Computed values

crystal  symmetry  case  expt.  method  remark  V/N [Å³ per atom]
trigonal WMoAl10  P312  -  -  PET-OMat-S (machine-learned potential)  -  15.4
tetragonal Ba2SnTiO6  P4/mmm  -  -  DFT-PBE  -  13.9
monoclinic TaNb3C4  C2/m  under an applied pressure of 4.5 GPa  -  DFT-PBEsol  -  10.8
cubic cadmium oxide (CdO)  Fm-3m  -  volume 12.94 Å³/atom (diffraction)  DFT-PBE  -  13.7
tetragonal Sn2GeC  P-4m2  -  -  PET-OMat-S (machine-learned potential)  -  22.6
rhombohedral Cu5S4Se  R3m  -  -  vdW-DF-C09  -  17.9
monoclinic Hg3ZnSe2TeS  Pm  (001)-plane biaxial strain: -2%  -  AM05  -  27.7
cubic manganese mononitride (MnN)  Fm-3m  -  -  PET-OMat-S (machine-learned potential)  -  8.4
paraelectric lithium niobate  R-3c  under an applied pressure of 9 GPa  LiNbO3 (R-3c) at ambient pressure: volume 10.29 Å³/atom (diffraction)  PET-OMAD-S (machine-learned potential)  -  10.0
CdHg3Se2Te2  Pm  -  -  Stillinger-Weber (force field)  -  30.8
orthorhombic CSi2  Imm2  -  -  DFT-PBEsol  -  12.8
rhombohedral AgCuCl2  R-3m  under an applied pressure of 4 GPa  -  DFT-PBEsol  -  16.8
full-Heusler FeCo2Ge  -  -  -  DFT-PBEsol  doubtful  11.3
L10 TiGa  -  -  -  DFT-PBE  -  15.8
NdSb  I4/mmm  -  NdSb (Fm-3m): volume 31.82 Å³/atom (diffraction)  DFT-PBEsol  -  31.4
monoclinic magnesium metasilicate (MgSiO3)  C2/m  -  MgSiO3 (Pbca): volume 10.40 Å³/atom (diffraction)  PET-OMat-S+D3(BJ) (machine-learned potential)  -  9.2